Simulation summary

S6SiSn2 (space group No. 15)
functional: HSE06 hybrid DFT
computed minimum direct band gap: 2.93 eV

BrCGd2N3 (space group No. 65)
functional: HSE06 hybrid DFT
computed minimum direct band gap: 2.76 eV

Cd3PI2Cl (space group Pm)
functional: HSE06 hybrid DFT
computed minimum direct band gap: 2.16 eV

olivine-type Cd2GeO4 (space group Pnma)
functional: r2SCAN meta-GGA
computed minimum direct band gap: 1.75 eV

Ba2O6TeZn (space group No. 225)
functional: HSE06 hybrid DFT
computed minimum direct band gap: 2.67 eV

cubic K2O3Sn2
functional: HSE06 hybrid DFT
computed minimum direct band gap: 1.79 eV
computed energy gap including spin-orbit interaction: 1.65 eV

MoO6Y3 (space group No. 148)
functional: HSE06 hybrid DFT
computed minimum direct band gap: 3.24 eV
computed energy gap including spin-orbit interaction: 3.17 eV
density ρ: 5.43 g cm⁻³
E_compound − E_competing phases: 50 meV atom⁻¹

MoO6Sc2 (space group No. 136)
functional: r2SCAN meta-GGA
computed minimum direct band gap: 2.13 eV

GaS2 (space group No. 2)
functional: HSE06 hybrid DFT
computed minimum direct band gap: 2.19 eV

Hg2MgTe3 (space group No. 44)
functional: HSE06 hybrid DFT
computed minimum direct band gap: 0.94 eV
computed energy gap including spin-orbit interaction: 0.66 eV

Na2Gd2Ti3O10 (space group I4/mmm)
functional: HSE06 hybrid DFT
computed minimum direct band gap: 3.67 eV
computed energy gap including spin-orbit interaction: 3.67 eV

O14Rb2Te2U3 (space group No. 2)
functional: HSE06 hybrid DFT
computed minimum direct band gap: 3.98 eV
computed energy gap including spin-orbit interaction: 3.54 eV

Mo3O10Sr (space group No. 14)
functional: r2SCANh
computed minimum direct band gap: 3.50 eV
computed energy gap including spin-orbit interaction: 3.48 eV
density ρ: 4.82 g cm⁻³
E_compound − E_competing phases: 35 meV atom⁻¹

MgHfN2 (space group I41/amd)
functional: HSE06 hybrid DFT
computed minimum direct band gap: 1.78 eV

ordered Mg0.2Hg0.8Te (space group No. 119)
functional: HSE06 hybrid DFT
computed minimum direct band gap: 0.49 eV

AlCdCuTe3 (space group No. 122)
functional: HSE06 hybrid DFT
computed minimum direct band gap: 1.89 eV
computed energy gap including spin-orbit interaction: 1.64 eV

Cl2F4PtRb2 (space group No. 139)
functional: HSE06 hybrid DFT
computed minimum direct band gap: 3.34 eV

Sc2SnTe4 (space group No. 12)
functional: r2SCAN meta-GGA
computed minimum direct band gap: 0.69 eV

MgIn2Te4 (space group I-4)
functional: HSE06 hybrid DFT
computed minimum direct band gap: 2.05 eV
computed energy gap including spin-orbit interaction: 1.74 eV
density ρ: 5.02 g cm⁻³
E_compound − E_competing phases: -13 meV atom⁻¹
measured: MgIn2Te4 (β-Cu2HgI4 type, I-42m): density = 5.39 g/cm³

La(IO3)3 (space group Cc)
functional: HSE06 hybrid DFT
computed minimum direct band gap: 4.66 eV
computed energy gap including spin-orbit interaction: 4.54 eV

Al2O4Sr (space group No. 4)
functional: HSE06 hybrid DFT
computed minimum direct band gap: 6.09 eV
measured: band gap = 6.5 eV

Ge2Te3 (space group No. 15)
functional: HSE06 hybrid DFT
computed minimum direct band gap: 1.76 eV
computed energy gap including spin-orbit interaction: 1.42 eV
density ρ: 4.47 g cm⁻³
E_compound − E_competing phases: 15 meV atom⁻¹

Co2FeO4 (space group No. 74)
functional: HSE06 hybrid DFT
computed minimum direct band gap: 2.48 eV

BaAs (space group P-62m)
functional: HSE06 hybrid DFT
computed minimum direct band gap: 1.11 eV